Within PBE+D3(BJ), InGaTe2 (space group R3m) is found to have a volume of 32.2 Å³/atom.

PtPd3Ge4 (space group Pm) (-2% biaxial strain in the (001) plane) was studied in MACE-MPA-0 (machine-learned potential), where its volume equals 16.3 Å³/atom.

Within MACE-MPA-0 (machine-learned potential), W2CoAl5 (space group P4/mmm) (+1.5% uniaxial strain along [100]) is found to have a volume of 14.2 Å³/atom.

HfZrN2 (space group P3m1) was studied in PET-OMAD-S (machine-learned potential), where its volume equals 11.5 Å³/atom.

When unstrained WC (P-6m2) is measured, the volume is 10.32 Å³/atom (diffraction). Within rev-vdW-DF2, WC (space group R3m) (-1.2% biaxial strain in the (0001) plane) is found to have a volume of 10.3 Å³/atom.

Experimentally, LaRh3 (R-3m) at ambient pressure has a volume of 18.06 Å³/atom (diffraction). LaRh3 (space group R-3m) (at 12 GPa) was studied in DFT (PBEsol), where its volume equals 16.5 Å³/atom.

In experiments on LiSb3O8 (P21/c) at ambient pressure, the volume is 11.20 Å³/atom (diffraction). LiSb3O8 (space group P2_1/c) (at 3 GPa) was studied in DFT (PBEsol), where its volume equals 11.2 Å³/atom.

In the lab, unstrained Ga2O3 (C2/m) shows a volume of 10.44 Å³/atom (273 K, diffraction). Within DFT (PBEsol), alpha-Ga2O3 (space group R-3c) (+2% biaxial strain in the (0001) plane) is found to have a volume of 10.0 Å³/atom.

In the lab, CuO (C2/c) shows a volume of 10.13 Å³/atom (diffraction). Within DFT (PBEsol), NaCl-type CuO is found to have a volume of 9.2 Å³/atom.

In experiments on unstrained KCrO2 (R-3m), the volume is 11.97 Å³/atom (diffraction). KCrO2 (space group C2/m) (+2% biaxial strain in the (100) plane) was studied in PET-OMat-S (machine-learned potential), where its volume equals 13.0 Å³/atom.

Experiment gives unstrained TiSi2 (Fddd) a volume of 14.14 Å³/atom (diffraction). Within DFT (PBEsol), C49 TiSi2 (+1.5% uniaxial strain along [010]) is found to have a volume of 14.1 Å³/atom.

Within DFT (PBEsol), Ni3CuAl4 (space group P4/mmm) (+1.5% uniaxial strain along [001]) is found to have a volume of 12.0 Å³/atom.